Computed values

At the DFT-PBEsol level, RePt5 [Cmmm] (remark: without LO-TO splitting) shows a highest phonon wavenumber at q = 0 (without LO–TO splitting) of 192 cm^-1.
According to DD-r2SCANH, Zn2STe [R3m] (+1.8% shear strain between [0001] and [1-100]) has a calculated minimum direct band gap of 1.563 eV.
According to DFT-PBEsol, K2SrCdCl6 [Fm-3m] has a lowest optical-branch frequency at the BZ center (negative for an imaginary mode) of -66.54 cm^-1, an average high-frequency dielectric constant of 2.768, a long-wavelength index of refraction (isotropic average) of 1.664 and a refractive index difference ne − no of 0.000.
At the vdW-DF-C09 level, BaSrCdB2O6 [Cm] (remark: doubtful: it includes the strain energy of another functional's geometry) shows a heat of formation of -2.71 eV atom⁻¹.
According to OFR2, Y2HfTi3Ir4 [C222] has a near-Fermi-level density of states (DOS, window half-width ≈ 0.2 eV) of 0.985 states/eV per atom.
According to DFT-PBEsol, Ti2CAs [R-3m] (remark: without LO-TO splitting) has a highest phonon wavenumber at q = 0 (without LO–TO splitting) of 601 cm^-1.
According to rigid-ion Morse (force field), ilmenite-type MgSiO3 (+1.5% uniaxial strain along [1-100]) has an atomic volume of 9.3 Å^3/atom. In experiments on unstrained MgSiO3 (R-3), the volume is 8.75 Å³/atom (diffraction).
At the hybrid DFT (HSE06) level, Ti2Ag [I4/mmm] (remark: doubtful: it includes the strain energy of another functional's geometry) shows a heat of formation of -0.05 eV atom⁻¹. In the lab, it shows a formation enthalpy of -6.901 kJ/mol (powder, direct synthesis calorimetry).
At the WC level, La2InAl [Fm-3m] (remark: doubtful: it includes the strain energy of another functional's geometry) shows a heat of formation of -0.41 eV atom⁻¹.
According to hybrid DFT (HSE06), SiSn [P-6m2] has a calculated band gap of 0.67 eV.
At the r2SCAN+D3(BJ) level, Be2Cl3I [Cm] shows a calculated band gap of 5.94 eV.
According to DFT-PBEsol, theta-Al2O3 (at 4.5 GPa) (remark: without LO-TO splitting) has a highest phonon wavenumber at q = 0 (without LO–TO splitting) of 838 cm^-1. Experimentally, Al2O3 (corundum, R-3c) at ambient pressure has a highest zone-centre phonon of 751 cm⁻¹ (ceramic, Raman backscattering).
At the PBEsol+DMFT level, Na2LiZr3Rh3Sn3 [Imm2] shows a calculated band gap of 1.17 eV.
At the r2SCAN+D3(BJ)-ATM level, RhPdZnGa [P4mm] (remark: doubtful) shows a c-axis Drude plasma frequency of 4.755 eV.
According to DFT (r2SCAN), LaAlGe [P6/mmm] (on the lattice of LaGaGe) has a ρph(300 K) in the ab plane of 43.16 μΩ cm, a ρc (phonon-limited, 300 K) of 57.54 μΩ cm, a total EPC strength λ of 0.398 and an electron mean free path λ (300 K) of 6.958 nm. Experiment gives unstrained LaAlGe (body-centred tetragonal, LaPtSi type, I41md) a resistivity of 68 μΩ cm (single crystal, 300 K).
According to DFT (LDA), Sc2SnSb [R-3m] has a near-Fermi-level density of states (DOS, window half-width ≈ 0.2 eV) of 0.400 states/eV per atom, a mean magnitude of the group velocity on the Fermi surface of 5.783 10⁵ m/s, a Hill shear modulus of 25.65 GPa, a modulus of elasticity (Hill average) of 68.82 GPa, an elastic tensor component C11 of 101.8 GPa and an elastic tensor component C12 of 46.33 GPa.
At the hybrid DFT (HSE06) level, SrCa3N2F2 [R-3m] (remark: doubtful) shows a mh* (harmonic average over directions) of 2.025 m_0.
According to r2SCAN+rVV10, Cu3AlNi2 [P3m1] has a calculated band gap of 0.00 eV.
At the DFT (r2SCAN) level, IrPt3 [P4/mmm] (remark: doubtful) shows a near-Fermi-level density of states (DOS, window half-width ≈ 0.2 eV) of 1.483 states/eV per atom.
According to HISS, AgIn [P21/m] has a near-Fermi-level density of states (DOS, window half-width ≈ 0.2 eV) of 0.258 states/eV per atom and a mean magnitude of the group velocity on the Fermi surface of 11.66 10⁵ m/s.
According to DFT (r2SCAN), TiAu4Al [Cmmm] has a near-Fermi-level density of states (DOS, window half-width ≈ 0.2 eV) of 0.252 states/eV per atom.
At the DFT (r2SCAN) level, Lu2AlInO6 [P21/c] shows a theoretical density of 8.707 g/cm^3, a mean nearest-neighbour distance of 1.992 Å, a lattice parameter a of 5.242 Å, a b-axis lattice constant of 5.565 Å, a cell parameter along the c axis of 9.288 Å and a β (conventional cell) of 124.2 °.
According to PET-OMat-S (machine-learned potential), YCu4Zn2 [I4/mmm] has a heat of formation of -0.25 eV atom⁻¹.
At the hybrid DFT (HSE06) level, Zn6SeSTe4 [I222] (-1.6% biaxial strain in the (010) plane) (remark: without LO-TO splitting) shows a highest phonon wavenumber at q = 0 (without LO–TO splitting) of 271 cm^-1.